DFT results

At the r2SCAN level, NbMoNi$_2$Co$_4$ (space group Cmmm, #65) shows a net magnetic moment of 0.13 μB per atom.

In the lab, GdH3 (P-3c1) shows an optical gap of 2.55 eV (at an unstated temperature, by optical transmission, on a film). According to r2SCAN, GdH3 (space group P63/mmc) (+1% biaxial strain in the (0001) plane) has a calculated band gap of 0.00 eV.

At the PET-OMat-S (machine-learned potential) level, WIr$_4$Ag$_3$ (space group I4/mmm, #139) shows a bulk modulus of 197 GPa.

According to PET-MAD-S 1.6 (machine-learned potential), AuPd4 (space group I4/mmm) has a volume of 15.5 Å³ per atom.

According to r2SCAN, FeIr3 (space group Pm-3m) has a density of states within about 0.2 eV of the Fermi level of 0.847 states/eV per atom, a mean Fermi velocity of 4.206 10⁵ m/s, a spin polarisation near the Fermi level of 23.50 %, a shear modulus (Hill average) of 155.8 GPa, a Young's modulus (Hill average) of 400.7 GPa and an elastic constant C11 of 443.5 GPa.

According to HSE06, Mg2AlSbN4 (space group Pmn21) (-0.75% uniaxial strain along [001]) has a volume of 12.4 Å³ per atom.

According to PBEsol, Sc$_3$Au$_2$Si$_4$ (space group C2/m, #12) has a formation energy of -0.74 eV per atom.

At the PBEsol level, Hf$_4$TiPt$_3$ (space group Cmmm, #65) shows a formation energy of -0.75 eV per atom.